DFT results

According to HSE06, KSr2AsBr2 (P-6m2) has a calculated direct gap E$_g$,dir of 1.080 eV. At the PBE level, PbZnSe$_2$ (P3m1) (under 1 GPa) shows a calculated direct gap E$_g$,dir of 1.379 eV. At the HSE06@PBE level, MgCdS$_2$ (R3m) (+2% (0001) biaxial strain, out-of-plane dimension fixed) shows a calculated direct gap E$_g$,dir of 2.784 eV. At the PBEsol level, Ca2WTeO8 (I-4) (-2% biaxial strain in the (100) plane) shows a calculated direct gap E$_g$,dir of 2.656 eV. According to PBEsol, GaAl$_3$N$_4$ (Cc) has a calculated direct gap E$_g$,dir of 3.179 eV. When Al0.75Ga0.25N (alloy, wurtzite, P63mc) is measured, the band gap is 5.25 eV (film, 300 K, deep-UV photoluminescence). At the PBE level, NaAlTe$_2$ (I4/mcm) ((001) in-plane biaxial strain of -1.5%) shows a calculated direct gap E$_g$,dir of 1.177 eV. At the PBE level, tungsten trioxide (P$\bar{4}$2$_1$m) ((001) in-plane biaxial strain of +0.75%) shows a calculated direct gap E$_g$,dir of 1.515 eV. Measurements on unstrained WO3 (P21/c) find a smallest direct gap of 3.5 eV (direct optical gap, photoelectrochemical). At the GW (G0W0 from LDA) level, MoSeTe (P$\bar{6}$m2) (remark: doubtful) shows a calculated direct gap E$_g$,dir of 0.884 eV. At the PBEsol level, Pb$_2$HfZrO$_6$ (I4mm) ((110) in-plane biaxial strain of -1%) shows a calculated direct gap E$_g$,dir of 2.517 eV. At the LDA level, Hf$_3$PtS$_3$Se$_5$ (P3m1) (remark: doubtful: the gap is so narrow that the bands may be crossed or inverted) shows a calculated direct gap E$_g$,dir of 0.893 eV. At the HSE06 level, Bi$_5$AsSe$_3$Te$_3$ (P3m1) ((0001) in-plane biaxial strain of +2%) (remark: doubtful: the k-points may have missed a band edge, or a crossing of bands) shows a calculated direct gap E$_g$,dir of 0.385 eV. According to HSE06, RbLiBa$_2$Cl$_6$ (P4/mmm) (under 3 GPa) has a calculated direct gap E$_g$,dir of 5.046 eV. According to GLLB-SC, ScInGaAlO$_6$ (R3) has a calculated direct gap E$_g$,dir of 5.501 eV. According to optB86b-vdW, SbBN$_2$ (P$\bar{3}$m1) has a calculated direct gap E$_g$,dir of 2.193 eV. According to HSE06@PBE, Ga$_3$Al$_3$P$_2$As$_4$ (P3m1) has a calculated direct gap E$_g$,dir of 1.800 eV. At the HSE06 level, NaLiSb2Se4 (Pmm2) (+2% uniaxial strain along [001]) shows a calculated direct gap E$_g$,dir of 0.571 eV.